First-principles data

rhombohedral Si2H3IF4 in R3m by r2SCAN+D4 → total magnetic moment per atom 0.00 Bohr magnetons per atom
tetragonal LiTiCu2 in P4/nmm by r²SCAN → maximum atomic magnetic moment μ_max 0.40 Bohr magnetons, μ_0M_s 0.00 T, Fermi-level spin polarization magnitude 0.0 %, energy of the lowest non-ferromagnetic order relative to the ferromagnetic state -1 meV per magnetic atom
Ti6AgAu in P4/mmm, no spin by r²SCAN → volume per atom 16.6 A^3/atom
trigonal Ca2Ni3F12 in P312 by r2SCAN+U → calculated VBM–CBM gap 1.45 eV
tetragonal RbScCl2F2 in P4/mmm by r²SCAN → formation enthalpy -3.22 eV atom⁻¹
orthorhombic CsNiTe in Pnma by r²SCAN → volume per atom 34.0 A^3/atom
tetragonal Mn2MoO5 in I41/amd by r2SCAN+U → decomposition energy (negative if stable) 110 meV/atom
eringaite (calcium scandium silicate) by r²SCAN → total magnetic moment per atom 0.00 Bohr magnetons per atom
cubic Ru2ZrAl in Fm-3m by r²SCAN → total magnetic moment per atom 0.00 Bohr magnetons per atom
ThCr2Si2-type BaPd2As2 in I4/mmm by r²SCAN → shear modulus of elasticity 36 GPa, Young's modulus E 92 GPa
trigonal Li3MoBr6 in P31m by r2SCAN+D4 → maximum atomic magnetic moment μ_max 1.81 Bohr magnetons, μ_0M_s 0.00 T, energy of the lowest non-ferromagnetic order relative to the ferromagnetic state -121 meV per magnetic atom
monoclinic cesium tetrafluoroarsenate(III) in C2 by r2SCAN+rVV10 → formation enthalpy -2.60 eV atom⁻¹
rhombohedral lithium tetrahydroberyllate in R-3 by r²SCAN → volume per atom 13.5 A^3/atom; vs lab value: Li2BeH4 (P21/c): volume = 8.76 Å³/atom (293 K, diffraction)
trigonal Tl2Hf5Se8Br6 in P-3 by r2SCAN+rVV10 → density ρ 6.75 g/cm³, decomposition energy (negative if stable) 13 meV/atom, energy of cohesion 4.72 eV atom⁻¹
hexagonal CsRuO3 in P63/mmc by r²SCAN → density ρ 5.01 g/cm³, energy of cohesion 4.38 eV atom⁻¹
cubic Ac2NiMnO6 in Fm-3m, transition: Curie by r2SCAN+U fit to orders → Weiss constant from a fit to ordered spin states 461 K, spin-wave bandwidth (total-energy mapping method) 265 meV, magnon stiffness by total-energy mapping analysis 184 meV Å²
GdPtGeH in P-6m2 by r²SCAN → maximum atomic magnetic moment μ_max 6.96 Bohr magnetons, μ_0M_s 0.00 T, Fermi-level spin polarization magnitude 0.0 %, energy of the lowest non-ferromagnetic order relative to the ferromagnetic state -4 meV per magnetic atom
tetragonal SmAu4Hg2 in I4/mmm by r²SCAN → density ρ 15.37 g/cm³, N(EF) 0.41 per eV per atom
tetragonal Mn2NiZnC in P4/mmm by r²SCAN → total magnetic moment per atom 0.00 Bohr magnetons per atom
tetragonal K2CoZrO4 in I-4 by r2SCAN+U → density ρ 3.58 g/cm³, decomposition energy (negative if stable) 56 meV/atom
rhombohedral AgBS2 in R3 by HSEsol → calculated VBM–CBM gap 2.95 eV
BaTcI6 in R-3m by r2SCAN+rVV10 → density ρ 5.21 g/cm³, decomposition energy (negative if stable) 81 meV/atom, energy of cohesion 3.04 eV atom⁻¹
monoclinic Mg2Zn3S5 in C2 by r²SCAN → total magnetic moment per atom 0.00 Bohr magnetons per atom
tetragonal MgCuGe in P4/nmm by GGA-PBE → volume per atom 16.9 A^3/atom
orthorhombic BeAl2Sb2Te in Imm2 by HSEsol → calculated Eg (direct) 1.86 eV, density ρ 4.54 g/cm³, decomposition energy (negative if stable) 47 meV/atom
cubic TaRu3B in Pm-3m by r²SCAN → shear modulus of elasticity 190.4 GPa, Young's modulus E 470 GPa
hexagonal HfRuSi in P-62m by GGA-PBE → density ρ 10.81 g/cm³, decomposition energy (negative if stable) 10 meV/atom, energy of cohesion 6.83 eV atom⁻¹, N(EF) 0.42 per eV per atom
tetragonal TiVSb in I4/mmm by GGA-PBE → formation enthalpy -0.34 eV atom⁻¹
tetragonal GdCo2B2 in I4/mmm by GGA-PBE → total magnetic moment per atom 0.00 Bohr magnetons per atom; vs lab value: saturation moment per atom = 1.28 μB
defect chalcopyrite manganese gallium selenide, transition: Néel by r2SCAN+rVV10 fit to orders → Weiss constant from a fit to ordered spin states -45 K; vs lab value: Curie-Weiss temperature = -23 K (give or take 2, by magnetic susceptibility, on a powder)
orthorhombic RbK2GaBi2 in Ibam by HSE06 → calculated Eg (direct) 0.45 eV
hexagonal BaSr2Ag3P3 in P63/mmc by r²SCAN → total magnetic moment per atom 0.00 Bohr magnetons per atom